Computed values

Formula	Symmetry	Case	observed	Method	Remark	Computed band gap [eV]
MgZn₂In₃Al₄SnSbN₁₂	P1, No. 1	-	-	G0W0 with spin-orbit coupling	-	2.48
Mg₅Tl₂In₁₂Si₅Sb₄P₂₀	C2, No. 5	-	-	r2SCAN meta-GGA	-	0.31
K₂CaMg₅Sn₄Sb₆O₃₀	P3, No. 143	-	-	HSE06 hybrid DFT	-	4.40
Ba₂Ca₂Cu₂Ga₂O₆SeS	P2₁/m, No. 11	-	-	HSE06+D3	-	1.77
LiScHf5Zr14O39	P1	-	-	HSE06 hybrid DFT	-	2.23
alpha-TiNI	Pmmn	-	-	HSE06 hybrid DFT	-	0.44
Zn29GeTe24S6	C2	-	-	HSEsol	-	1.76
Cs₂Mg₁₅H₃₂	C2/m, No. 12	-	-	r2SCAN+rVV10	-	3.32
AlPO4	P-1	-	AlPO4 (phase not stated): optical gap = 8.1 eV	HSE06 hybrid DFT	-	7.52
ZnIn₄Al₂SiP₈	P2, No. 3	-	-	DD-RSH-CAM with spin-orbit coupling	-	2.03
GeTeO4	P21/m	-	-	HSE06 hybrid DFT	-	4.97
CsPmO₂	P6₃/mmc, No. 194	-	-	HSE06 hybrid DFT	4f levels left out	4.24
KPO3	P213	-	-	HSE06 hybrid DFT	-	6.94
Lu₁₅MgTi₇SbO₄₀	P1, No. 1	-	-	r2SCANh	-	4.03
NaBaAgSiO₄	I-4, No. 82	-	-	HSE06 hybrid DFT	-	3.38
antimony pentoxide	Pnn2, No. 34	-	Sb2O5 (phase not stated): band gap = 3.0 eV (anodic passive film on the metal)	HSE06 hybrid DFT	-	2.66
Ta₄VSb₁₁O₃₂	P1, No. 1	-	-	r2SCAN meta-GGA	-	2.16
Se₈S	C2, No. 5	start: r²SCAN	-	GW (G0W0 from r2SCAN)	-	1.80
Ni₃BeAlSi	P3m1, No. 156	-	-	r2SCAN meta-GGA	-	0.00
defect chalcopyrite CdAl2Se4	I-4	-	band gap = 3.08 eV (13 K, optical energy gap)	DD-r2SCANH with spin-orbit coupling	-	3.55
beryllium sulfide	R3m, No. 160	-	BeS (F-43m): band gap = 5.5 eV	HSE06 hybrid DFT	-	4.72
NaBa₂SrCaB₃N₆	C2/m, No. 12	-	-	HSE06 hybrid DFT	-	3.41
MnAlN2	I-42d	-	-	r2SCANh	-	0.50
LiLa₂FeO₆	R-3, No. 148	-	-	HSE06 hybrid DFT	-	2.78
magnesium orthovanadate	R-3m, No. 166	-	Mg3V2O8 (Cmce): optical gap = 3.85 eV (fundamental absorption boundary, optical absorption)	HSE06 hybrid DFT	-	5.13
MgZnGeSeBrCl₃	Pm, No. 6	-	-	HSE06 hybrid DFT	-	2.86
Zr₂BN	Cmcm, No. 63	-	-	HSE06 hybrid DFT	-	0.00
LiBa24N8F23	Cm	-	-	r2SCANh	-	0.66
BaSi5PN9	Cm	-	-	DD-RSH-CAM with spin-orbit coupling	-	6.25
AsS₂	C222₁, No. 20	-	-	r2SCAN+rVV10	-	1.89
CsCuSiTe₂S	C222₁, No. 20	-	-	DFT (PBEsol)	-	1.62
RaBi₂Te₄	Pnma, No. 62	-	-	r2SCAN+rVV10	-	1.08